DFT results

- Sc6Sn2O (space group P-3m1), (0001) surface, 5.1 Å film: r2SCAN work function φ 3.79 eV
- (11-20) CoCu₂Al₃ surface (space group P3m1), 8.2 Å thick film: vdW-DF-cx work function φ 4.03 eV
- (110) HfZr₄Ag surface (space group P4/mmm), 4.4 Å thick film: r2SCAN+rVV10 work function φ 3.96 eV
- V3WAl2C2 (space group P3m1), (11-20) surface, 5.8 Å film: HSE06 work function φ 3.93 eV
- (010) Rh₅Cu surface (space group C2/m), 5.6 Å thick film: r2SCAN work function φ 4.96 eV
- YIr4Ga6, (001) film, about 9 Å thick (on the ordered crystal's own axes), with Al for the outermost Ga: LDA work function φ 4.63 eV
- Pd2Au3In8 (space group Cmmm), (100) surface, 9.2 Å film: LDA work function φ 4.21 eV
- (100) AuAg₈ surface (space group I4/mmm), 8.6 Å thick film: HSE06 (remark: doubtful) work function φ 3.99 eV
- (110) CoNiSi surface (space group Pnma), 4.4 Å thick film: r2SCAN work function φ 4.83 eV
- (100) Au₃Cu₇ surface (space group C2/m), 19.9 Å thick film: PBEsol work function φ 4.73 eV
- (001) Ca₄IrZn surface (space group C2/c), 8.2 Å thick film: LDA work function φ 2.00 eV
- (010) Mn₂Co₃Al surface (space group Cmmm), 5.9 Å thick film: optB88-vdW work function φ 4.75 eV
- (10-10) Mo₂CoNi₂Si₄ surface (space group P-3m1), 6.5 Å thick film: LDA work function φ 4.97 eV
- YScGe2 (space group Pmc21), (010) surface, 11.1 Å film: PBEsol work function φ 3.50 eV
- NaSmTe2 (space group R-3m), (11-20) surface, 4.5 Å film: PBEsol+SOC work function φ 4.83 eV
- LaYInGa, slab model of the (110) surface, roughly 8 Å in thickness, outermost In sites occupied by Tl: HISS+SOC work function φ 3.51 eV
- CaPtSi (space group P213), (001) surface, 6.3 Å film: HSE06 work function φ 3.82 eV
- (100) Ti₄N₅ surface (space group I4/m), 13.2 Å thick film: r2SCAN work function φ 3.33 eV
- linzhiite (iron disilicide), (001) face, 5.1 Å thick film: HSE06 work function φ 5.29 eV; vs expt.: FeSi2 (Cmce): work function 4.7 eV (film, ultraviolet photoelectron spectroscopy)
- Ta₃Mo₃S₅NSe₆, 2D form, large pair separation: r2SCAN (remark: doubtful) work function φ 5.96 eV
- (100) Nb₆MoRu surface (space group I4/mmm), 6.8 Å thick film: HSE06 work function φ 4.56 eV
- CaLa2Cu3 (space group P4/mmm), (110) surface, 10.0 Å film: LDA work function φ 2.99 eV
- (001) PdSbF₆ surface (space group Fm-3m), 12.5 Å thick film: WC (remark: doubtful: this method may have relaxed the cell to another structure than the given one) work function φ 7.64 eV
- YScCu, slab model of the (110) surface, thickness ≈ 12 Å, indices referred to the ordered cell, Pd substituted for the outermost Cu: HSE06 work function φ 3.19 eV